Simulation summary

Q: What does r2SCAN meta-GGA give for the neutral N vacancy (V_N) (site 2 of 4) in Ge3N4 (space group P31c) (28-atom host supercell)?
A: The computed widest gap near the Fermi level is 1.523 eV and the computed gap between filled and empty levels is 0.000 eV.

Task: estimate the rev-vdW-DF2 result for a two-dimensional crystal of BN (space group Fmm2) (4-layer slab).
Answer: computed band gap 3.65 eV
Experimentally, BN (hexagonal, P63/mmc) has a band gap of 5.9 eV (monolayer, 298 K, approximate value).

Q: What does PBEsol+D3 give for a two-dimensional crystal of ordered SnS0.5Se1.5 (space group Pm) (2-layer slab) (remark: doubtful)?
A: The electron affinity is 5.29 eV.

Task: estimate the DFT (PBEsol) result for Co-site Cu (Cu_Co) in C1b MnCoSb (substitution level 1/8).
Answer: density of states within about 0.4 eV of the Fermi level 0.571 states/eV per atom, net spin moment of the cell 26.27 μB and largest spin moment on one atom 3.576 μB

Q: What does DFT (PBEsol) give for a (001) slab of NaCl-type CdS (5.4 Å thick film)?
A: The electron affinity is 4.48 eV.
Experimentally, CdS (P63mc) has an electron affinity of 4.8 eV (single crystal, photoemission).

Task: estimate the HSE06@PBE result for a (001) slab of KNaTe (space group Pnma) (4.6 Å thick film).
Answer: electron affinity 1.18 eV

Q: What does PBE+D3(BJ) give for W2MoReS8 (space group Pmm2)?
A: The lattice constant a is 3.141 Å, the lattice constant b is 12.06 Å and the lattice constant c is 5.448 Å.

Task: estimate the r2SCAN meta-GGA result for Fe substituting for Ir in IrCo3Si4 (space group R3) (1 in 4).
Answer: lattice constant a 6.311 Å, lattice constant c 7.739 Å, mean distance from the doped site to its 13 nearest neighbours 2.526 Å and change in volume per atom -1.580 %

Q: What does DFT (PBEsol) give for a (010) slab of nisbite (NiSb2) (6.3 Å thick film)?
A: The density of states within about 0.2 eV of the Fermi level is 0.886 states/eV per atom.

Q: What does PET-MAD-S 1.6+D3(BJ) (machine-learned potential) give for CaMg3Cl8 (space group C2/m)?
A: The volume is 23.3 Å³ per atom.

Task: estimate the GLLB-SC result for Cd3ZnTeSe3 (space group Amm2).
Answer: hole mass (harmonic mean over directions) 0.239 m_e

Q: What does rev-vdW-DF2 give for a (010) slab of Ag2CuSn (space group P2_1/m) (6.9 Å thick film) (remark: doubtful: it includes the strain energy of another functional's geometry)?
A: The surface energy is 0.74 J/m².